DFT results

[SCAN] α-PbO2-type tin(IV) oxide, biaxial ε∥ = -3%, (100) plane: volume = 12 Å³/atom; vs measured: unstrained SnO2 (P42/mnm): volume 11.97 Å³/atom (diffraction)
[r2SCAN] AgCuGa4Pt2 (Pm): volume = 16 Å³/atom
[r2SCAN+SOC] BIr6Y2 (Fm-3m), biaxial ε∥ = +2%, (001) plane: volume = 16 Å³/atom
[MACE-MPA-0 (machine-learned potential)] Ag5Pd3 (P2/m): volume = 17 Å³/atom
[PET-OMat-S (machine-learned potential)] CrFe2Ru (P4mm) (remark: not the ground state): volume = 12 Å³/atom
[Stillinger-Weber (force field)] Hg3Te7Zn4 (R3m), biaxial ε∥ = -1.5%, (0001) plane: volume = 30 Å³/atom
[OFR2] AlMnNbRh (F-43m): volume = 14 Å³/atom
[SevenNet-l3i5+D3(BJ) (machine-learned potential)] Hg2SeTe (I-42m): volume = 32 Å³/atom
[LDA] wurtzite zinc monosulfide (P63mc): volume = 18 Å³/atom; vs measured: volume 19.81 Å³/atom (diffraction)
[SevenNet-l3i5 (machine-learned potential)] S4Zr5 (I4/m), biaxial ε∥ = +0.75%, (001) plane: volume = 21 Å³/atom
[PBEsol] CaF6Os (R-3m): volume = 12 Å³/atom
[LDA] bismuth oxyselenide (Bi2O2Se) (I4/mmm): volume = 18 Å³/atom; vs measured: volume 18.49 Å³/atom (diffraction)
[vdW-DF2] Fe4GeHfZn2 (P4/mmm) (remark: doubtful: it relaxed to a cell whose proportions differ from the given one's by over 8%): volume = 14 Å³/atom
[r2SCAN] Al2Ti (Pmmn), biaxial ε∥ = -0.75%, (001) plane: volume = 16 Å³/atom; vs measured: unstrained Al2Ti (Cmmm): volume 16.09 Å³/atom (diffraction)
[r2SCAN] CGa2Hf6 (P4/mmm): volume = 18 Å³/atom
[r2SCAN] rutile molybdenum(IV) oxide (P42/mnm), biaxial ε∥ = -0.75%, (110) plane: volume = 11 Å³/atom; vs measured: unstrained MoO2 (P42/mnm): volume 11.02 Å³/atom (diffraction)
[r2SCAN+D3(BJ)] VS2H (R3m): volume = 13 Å³/atom
[PBEsol] LuMn2Sn2 (I4/mmm) (remark: not the ground state): volume = 20 Å³/atom
[PBEsol] Nb2NiRu5 (Pmmm): volume = 14 Å³/atom
[r2SCAN+D3(BJ)] As2S2Se (R-3m), biaxial ε∥ = +1.5%, (0001) plane: volume = 21 Å³/atom
[r2SCAN] SbCuTe2 (P21/m): volume = 30 Å³/atom
[CHGNet 0.3.0 (machine-learned potential)] CoPt2Sc3 (P4/mmm): volume = 17 Å³/atom
[r2SCAN] PbTi2SnO6 (Amm2), -1% uniaxial strain along [100]: volume = 13 Å³/atom
[LDA] AgAuK2S2 (C2/m): volume = 24 Å³/atom
[r2SCAN] CaCoH6Na (F-43m): volume = 9 Å³/atom
[SCAN] B2 MnV: volume = 12 Å³/atom; vs measured: volume 12.19 Å³/atom (diffraction)
[r2SCAN] Co3Mo3Nb (P-6m2): volume = 13 Å³/atom
[SevenNet-0 (machine-learned potential)] NaBe4As2P (C2/m): volume = 15 Å³/atom
[PBEsol] BBe2F2KO3 (R32): volume = 12 Å³/atom; vs measured: volume 11.78 Å³/atom (diffraction)
[r2SCAN] Al4AsGaSb4 (Imm2): volume = 28 Å³/atom
[r2SCAN+D3(BJ)] C14H8Se2 (P21/c), at 6 GPa: volume = 9 Å³/atom; vs measured: C14H8Se2 (P21/c) at ambient pressure: volume 12.07 Å³/atom (298 K, diffraction)
[PBEsol] Cr3Si-type NiV3, biaxial ε∥ = +1.2%, (001) plane: volume = 13 Å³/atom